DFT results

According to rev-vdW-DF2, MoS8Sn2W (P3m1) has a volume of 20 Å³/atom.
At the PET-MAD-S 1.6 (machine-learned potential) level, FLa2NTe (C2/m) shows a formation energy of -2.6 eV/atom.
At the PET-OMAD-S (machine-learned potential) level, Hg2S4TeZn3 (R3m) (remark: without LO-TO splitting) shows a highest zone-center phonon frequency of 329 cm-1.
According to PET-OMat-S (machine-learned potential), SrCaFeN2 (C2/m) (-0.75% uniaxial strain along [100]) has a volume of 17 Å³/atom.
According to HSEsol, infinite-layer LaNiO2 has a volume of 13 Å³/atom.
According to HSEsol, CdO4PbZn (P2/m) has a computed band gap of 1.2 eV.
According to DFT-LDA, C5H12N2S (P21/c) has a hole mass (harmonic mean over directions) of 3.165 m_e.
At the EAM (force field) level, FeNi5Pd (Imm2) shows a bulk modulus of 157 GPa.
At the DFT (PBEsol) level, zinc blende CdS shows a volume of 25 Å³/atom. In experiments on it, the volume is 24.81 Å³/atom (diffraction).
According to TPSS, K2O5Zr2 (C2/m) (on the lattice of K2Ti2O5) has a computed band gap of 4.2 eV.
According to OFR2, TiMoCo4Ag2 (P-4m2) (remark: doubtful: it includes the strain energy of another functional's geometry) has a formation energy of 0.2 eV/atom.
At the r2SCAN meta-GGA level, BaO12Sr3Ti4 (Amm2) shows a computed smallest direct gap of 2.259 eV. In experiments on Ba0.25Sr0.75TiO3 (alloy, Pm-3m), the band gap is 3.4 eV (film, UV-vis spectrophotometry).
According to r2SCANh, AlMg2NbO6 (Fm-3m) has a computed band gap of 3.2 eV.
At the PBEsol+D3(BJ) level, AuPbZn2 (P4/mmm) shows a formation energy of 0.0 eV/atom.
At the r2SCAN meta-GGA level, AlPt6Y2 (C2/m) (+1.5% biaxial strain in the (001) plane) shows a volume of 18 Å³/atom.
According to DFT (PBEsol), GeHf2 (I4/mcm) (+3% uniaxial strain along [110], other dimensions held) (remark: doubtful) has an energy relative to the unstrained cell of 12.77 meV/atom.
At the SevenNet-0 (machine-learned potential) level, CoIr2Ni3Pd2Si4 (Amm2) shows a shear modulus (Hill average) of 33.07 GPa, a Young's modulus (Hill average) of 94.75 GPa, a highest zone-centre vibration of the computed cell of 430.4 cm⁻¹, an energy relative to the Fmm2 order of 0.726 meV/atom, a Poisson's ratio (Hill average) of 0.432 and a longitudinal speed of sound in a polycrystal of 5.175 km/s.
According to DFT (PBEsol), Ba6SbP5 (P31m) has a mean electron effective mass of 0.34 m_e.
According to HSE06 hybrid DFT, Si9C7 (P3m1) (at 2 GPa) has a computed band gap of 0.0 eV.
According to HISS, Au4Mn2Pd3 (C2/m) (remark: not the ground state) has a computed band gap of 0.0 eV.
At the DFT (PBEsol) level, Al3Ta2 (Cmcm) (at 15 GPa) shows a computed band gap of 0.0 eV.
According to r2SCAN+rVV10, wurtzite BeO (P63mc) (-3.6% uniaxial strain along [1-100], other dimensions held) has a computed smallest direct gap of 8.751 eV. As measured, unstrained BeO (wurtzite, P63mc) has a band gap of 10.5 eV (approximate value).
At the DFT (PBEsol) level, BaSn (P63/mmc) shows a formation energy of -0.5 eV/atom.
At the MACE-MPA-0 (machine-learned potential) level, Fe5MnPd4 (Cmmm) shows a formation energy of 0.0 eV/atom.